La3CeCu2O8 (space group Amm2) (at 6 GPa) was studied in DFT (PBEsol), where its maximum spin magnetic moment on a single atom equals 0.007 μB. InMnVF6 (space group P312) (uniaxial strain ε = -1.2% along [11-20]) was studied in DFT (PBEsol), where its maximum spin magnetic moment on a single atom equals 4.126 μB, its total energy per atom referenced to zero strain equals -0.332 meV per atom and its applied uniaxial stress (σ > 0 for tension) equals -0.246 GPa. Within hybrid DFT (HSE06), Na3CrH6 (space group C2/m) ((001) in-plane biaxial strain of -0.5%) is found to have a maximum spin magnetic moment on a single atom of 2.987 μB, a median energy of optical excitations of 7.796 eV, a total energy per atom referenced to zero strain of 0.151 meV per atom and a mean in-plane stress σ_∥ (positive = tensile) of -0.325 GPa. Experiment gives MnGeO3 (orthorhombic, Pbca) an ordered moment of 4.27 μB (for Mn, 1.1 K, Mn II site). post-perovskite manganese metagermanate was studied in DFT (r2SCAN) (remark: not the ground state), where its maximum spin magnetic moment on a single atom equals 4.439 μB. Mg2CrTaN4 (space group P2/m) (uniaxial strain ε = +1.5% along [100]) was studied in TASK, where its maximum spin magnetic moment on a single atom equals 2.964 μB. BaSrFe2O6 (space group P4/mmm) (+6.75% shear strain between [001] and [100]) was studied in HSE12s, where its maximum spin magnetic moment on a single atom equals 3.999 μB. Within r2SCAN+D3(BJ), C4H16Cl4FeN2 (space group P2_1/c) (at p = 2 GPa) is found to have a maximum spin magnetic moment on a single atom of 3.464 μB. MnPdPtO6 (space group P-31c) (AFM stacking of FM (0001) layers) was studied in rev-vdW-DF2, where its maximum spin magnetic moment on a single atom equals 2.739 μB and its total energy relative to the ferromagnetically initialized calculation equals 0.48 meV per Mn atom. Within hybrid DFT (HSE06), InV4NiSe8 (space group F-43m) (remark: doubtful) is found to have a maximum spin magnetic moment on a single atom of 1.657 μB. Within DFT (PBEsol), Fe2P2O7 (space group C2/m) is found to have a maximum spin magnetic moment on a single atom of 3.602 μB. MgMnTeO6 (space group P312) (at p = 6 GPa) was studied in hybrid DFT (HSE06) (remark: not the ground state), where its maximum spin magnetic moment on a single atom equals 2.883 μB. Within rev-vdW-DF2, VMo2Se4Te2 (space group P3m1) is found to have a maximum spin magnetic moment on a single atom of 0.851 μB. InMnGaF6 (space group P312) was studied in B3LYP, where its maximum spin magnetic moment on a single atom equals 4.617 μB. KRuBi2O6 (space group R3) was studied in hybrid DFT (HSE06), where its maximum spin magnetic moment on a single atom equals 2.054 μB. murdochite-type Mg6MnO8 (uniaxial strain ε = +0.5% along [001]) was studied in DFT (PBEsol), where its maximum spin magnetic moment on a single atom equals 2.750 μB, its magnetocrystalline anisotropy energy (positive for an easy axis) equals 0.000 meV per atom, its magnetocrystalline anisotropy energy per unit volume (positive values favor an easy axis) equals 0.001 MJ/m³, its total energy per atom referenced to zero strain equals 0.128 meV per atom and its applied uniaxial stress (σ > 0 for tension) equals 1.145 GPa. TiAlO3 (space group Pnma) was studied in SCAN, where its maximum spin magnetic moment on a single atom equals 0.942 μB. Within HSEsol, Li2MgCoN2 (space group R3m) (remark: not the ground state) is found to have a maximum spin magnetic moment on a single atom of 2.485 μB. Rb2AgHoF6 (space group I4/m) (cell parameters taken from Rb2NaHoF6) was studied in hybrid DFT (HSE06), where its maximum spin magnetic moment on a single atom equals 3.926 μB. Within MS1, MnAs2O6 (space group P-31m) (spins parallel) is found to have a maximum spin magnetic moment on a single atom of 4.604 μB. RbNa2MnO4 (space group I-4) (cell parameters taken from RbNa2ReO4) was studied in hybrid DFT (HSE06), where its maximum spin magnetic moment on a single atom equals 1.792 μB. Experiment gives unstrained Mn2O3 (Pbca) an ordered moment of 3.1 μB (for Mn, 2 K, neutron powder diffraction). Mn2O3 (manganese sesquioxide) (space group R-3) ((0001) in-plane biaxial strain of -1%) was studied in hybrid DFT (HSE06), where its maximum spin magnetic moment on a single atom equals 4.671 μB. PbVF6 (space group R-3m) was studied in DFT (r2SCAN), where its maximum spin magnetic moment on a single atom equals 0.962 μB. VGeO4 (space group I4_1md) was studied in hybrid DFT (HSE06), where its maximum spin magnetic moment on a single atom equals 0.876 μB. Within r2SCAN+rVV10, CrNiF6 (space group R-3) (-3% biaxial strain in the (0001) plane) is found to have a maximum spin magnetic moment on a single atom of 1.822 μB, a total energy per atom referenced to zero strain of 4.941 meV per atom and a mean in-plane stress σ_∥ (positive = tensile) of -2.611 GPa. Within WC, Rb2MgMnF6 (space group Fm-3m) (ferromagnetic order) is found to have a maximum spin magnetic moment on a single atom of 4.450 μB. schneiderhöhnite (Fe4As5O13) was studied in hybrid DFT (HSE06) (remark: not the ground state), where its maximum spin magnetic moment on a single atom equals 4.176 μB. As measured, unstrained LiLa2RuO6 (P21/c) has an ordered moment of 2.2 μB (for Ru, give or take 0.2, by neutron diffraction). Within DFT (PBEsol), LiLa2RuO6 (space group P21/c) (-1.2% biaxial strain in the (001) plane) is found to have a maximum spin magnetic moment on a single atom of 1.858 μB, a median energy of optical excitations of 5.937 eV, a total energy per atom referenced to zero strain of 2.204 meV per atom and a mean in-plane stress σ_∥ (positive = tensile) of -2.216 GPa. Within OFR2, ZrV2S4 (space group Cm) (cell parameters taken from ZrV2Se4) is found to have a maximum spin magnetic moment on a single atom of 2.376 μB. VOBr2 (vanadyl dibromide) (space group Immm) (AFM stacking of FM (001) layers) was studied in HSE06+D3(BJ), where its maximum spin magnetic moment on a single atom equals 1.107 μB. MnCo2B4 (space group Immm) (uudd state) was studied in DFT (r2SCAN), where its maximum spin magnetic moment on a single atom equals 2.100 μB. Within hybrid DFT (HSE06), ordered FeS0.25Te0.75 (space group P4mm) is found to have a maximum spin magnetic moment on a single atom of 2.932 μB. Within hybrid DFT (HSE06), Li2MnAlO4 (space group Pmn2_1) is found to have a maximum spin magnetic moment on a single atom of 3.665 μB.